Computed values

SnSiO4 (I-4), (100) surface, 5.3 Å film | DFT-PBE | electron affinity 5.23 eV
ordered Ge0.5Sn0.5O2 (Cmmm), (100)-oriented surface, 13.1 Å film | revPBE+D3 | ionization energy 7.82 eV
Hf3Mg2O8 (P63mc), Mg-site In (4-fold site), 1 in 4 | DFT (LDA) (remark: doubtful: it includes the strain energy of another functional's geometry) | substitution energy 4.20 eV
Ti2ZrHf3N6 (P2/m) | DFT-PBEsol | density of states within about 0.4 eV of the Fermi level 0.362 states/eV per atom
ordered W0.5Mo0.5Se0.5Te1.5 (P3m1), neutral W vacancy defect, 24-atom cell, from the pure elements | DFT-PBE (remark: doubtful: it includes the strain energy of another functional's geometry) | defect formation energy 2.32 eV
Ti3LaSi4 (Pm), Si-site Sb (site 3 of 4), 25% Sb | DFT (LDA) | density of states within about 0.4 eV of the Fermi level 0.624 states/eV per atom
MnFe (P4/mmm), (101)-oriented surface, 15.8 Å film | PET-OMat-S (machine-learned potential) | surface energy 2.51 J/m2
ordered Zn0.5Cd0.5Te (P-4m2), Zn-site B, 1 in 8 | PET-OMAD-S (machine-learned potential) | substitution energy 2.63 eV
AlGaIn4P6 (Pm) | PBE+D3(BJ)+SOC | theoretical widest gap near the Fermi level 0.800 eV | theoretical gap between filled and empty levels 0.800 eV
beta-yttrium disilicate (C2/m), (110)-oriented surface, 5.4 Å film | DFT-PBE | mean distance to the nearest neighbour 1.745 Å | distance between the film's outermost nuclei 4.148 Å | shortest distance between two atoms 1.630 Å
Ge2PBr, nanosheet | HSE06@PBE | electron affinity 3.97 eV
ordered Mg0.5Zn0.5La2O4 (Cmmm) | SevenNet-l3i5 (machine-learned potential) | highest zone-centre vibration of the computed cell 665.1 cm⁻¹
ordered Al0.25In0.75 (Pm-3m) | DFT-PBEsol (remark: doubtful) | density of states within about 0.4 eV of the Fermi level 0.498 states/eV per atom
ordered RuGe0.5Si0.5 (P21) | DFT-r2SCAN | theoretical band gap 0.18 eV; vs experiment: RuGe0.5Si0.5 (alloy, P213): band gap = 0.2 eV (electrical transport)
NbVO4 (I41md) | DFT-PBEsol | density of states within about 0.4 eV of the Fermi level 0.408 states/eV per atom | spin polarisation near the Fermi level 76.04 % | largest spin moment on one atom 1.285 μB
ordered W0.5Mo0.5N (P3m1), (11-20)-oriented surface, 5.9 Å film | DFT-r2SCAN (remark: doubtful: the gap is so narrow that the bands may be crossed or inverted) | theoretical smallest direct gap 0.222 eV
calcium monosilicide, (001)-cut slab, about 10 Å thick, with Y for the outermost Ca | DFT-PBE | theoretical band gap 0.00 eV
lead bromide (P-3m1), nanosheet, 1 layer | PBE0@PBE | theoretical smallest direct gap 4.792 eV; vs experiment: bulk PbBr2 (Pnma): optical gap = 3.97 eV (8 K, polarized reflectance)
ordered Ga0.2Al0.8P0.8As0.2 (Cm), (010)-oriented surface, 7.9 Å film | HSE06@PBE | theoretical band gap 2.09 eV
indium (Fm-3m), (001)-oriented surface, 7.2 Å film | DFT-PBE | work function 4.04 eV; vs experiment: In (I4/mmm): work function = 4.1 eV (approximate)
Ni2Ge (Pnma) | DFT (LDA) | theoretical band gap 0.00 eV
CoRhFe2 (P4/mmm), (110)-oriented surface, 4.1 Å film | DFT-PBEsol | net moment 2.17 μB/atom
AgCuO (Cmme) | WC (remark: doubtful: it includes the strain energy of another functional's geometry) | energy of mixing from Cu2O and Ag2O in the Pn-3m structure -30.78 meV/atom
Ga2InN3 (Cmc21), (100)-oriented surface, 9.9 Å film | TPSS (remark: doubtful: it includes the strain energy of another functional's geometry) | surface energy 1.66 J/m2
Ta2CN (P3m1), (11-20)-oriented surface, 8.1 Å film | DFT (LDA) | density of states within about 0.2 eV of the Fermi level 0.481 states/eV per atom
Re2W5 (C2/m) | EAM (force field) (remark: without LO-TO splitting) | top optical phonon 262 cm-1
lithium bismuthide (P63/mmc), (0001)-oriented surface, 16.9 Å film | DFT-PBEsol | ionization energy 3.01 eV; vs experiment: Li3Bi (Fm-3m): ionisation energy = 3.6 eV (photoemissive threshold)
MnGa, (110) film, about 9 Å thick ({100} on the underlying cubic axes) | DFT (LDA) | density of states within about 0.2 eV of the Fermi level 0.657 states/eV per atom | spin polarisation near the Fermi level -7.87 % | largest spin moment on one atom 2.453 μB
γ-nickel | rSCAN | volume 10.5 Å³/atom; vs experiment: volume = 10.94 Å³/atom (293 K, diffraction)
TaNbC (P3m1), (11-20) surface, 6.2 Å film | DFT-PBE | surface energy 3.31 J/m2
1T-nickel ditelluride | PET-OMat-S (machine-learned potential) | energy of formation -0.24 eV/atom; vs experiment: formation enthalpy = -21 kcal/mol, or -0.304 eV/atom (298 K)
Al2InN3 (P-3m1), (10-10) surface, 13.1 Å film | DFT-PBEsol | theoretical band gap 0.00 eV